DFT results

DFT-PBEsol gives Ti4CN (I-4m2) a V/N of 12.7 Å³/atom. PET-OMat-S (machine-learned potential) predicts that PdCoSi2 (Pmc21) has an incompressibility of 166 GPa. hybrid DFT (HSE06) gives a freestanding sheet of PtSSe (two layers, turned 180°, Se over Se) (remark: doubtful) an E_vac − E_VBM of 6.38 eV. DFT (LDA) predicts that a freestanding sheet of ordered GaTe0.5Se0.5 (two layers, turned 180°, Te over a hollow) (remark: doubtful) has an E_vac − E_VBM of 5.47 eV. PET-MAD-S 1.6 (machine-learned potential) predicts that alpha-Hf has a V/N of 22.5 Å³/atom. Measurements on it find a volume of 22.38 Å³/atom (diffraction). DFT (r2SCAN) predicts that RbLiSe (P4/nmm) has a CBM effective mass of 0.29 m_0. DFT (r2SCAN) predicts that FeCoB2 (Pmn21) has a magnetization M of 0.31 μB per atom. DFT (r2SCAN) gives a freestanding sheet of Ta2SiS2 an electron work function of 5.22 eV. DFT (LDA) gives Zn2GeSe2S2 (Fmm2) (1 + 1 superlattice) an average distance from Se to its 3 nearest neighbors of 2.393 Å. PBE+D3(BJ) predicts that a freestanding sheet of ScBiSe2Te (two layers, turned 180°, Te over a deeper Se) has an a-axis length of 4.042 Å, a ⟨d_NN⟩ of 2.825 Å, a thickness between the outermost atoms of 16.59 Å and an interlayer separation d (center to center) of 9.811 Å. DFT (LDA) gives a sheet of HfSe2 (two layers, parallel, Se over Hf) an E_vac − E_VBM of 5.67 eV. HSE06@PBE gives a sheet of WSSe (two layers, turned 180°, S over a hollow) (remark: doubtful) an electron affinity of 2.96 eV. DFT (LDA) predicts that AuCu3-type ThSn3 (remark: doubtful: it includes the strain energy of another functional's geometry) has a formation energy per atom of -0.51 eV per atom. MACE-MPA-0 (machine-learned potential) predicts that Co2Ir2NiCu3 (P2) (1 + 1 superlattice) has a VRH shear modulus G of 81.38 GPa, a Hill-averaged Young's modulus of 214.4 GPa, a max. Γ phonon freq. (computed cell) of 236.7 cm-1, a polycrystalline Poisson's ratio ν (Hill average) of 0.317, a v_L (polycrystal) of 4.917 km/s and a polycrystalline transverse sound velocity of 2.543 km/s. PET-OMat-S (machine-learned potential) predicts that Ta3CN2 (P-6m2) has a V/N of 11.1 Å³/atom. LAK gives CuInO2 (P3m1) a near-Fermi-level density of states (DOS, window half-width ≈ 0.4 eV) of 0.346 states/eV per atom.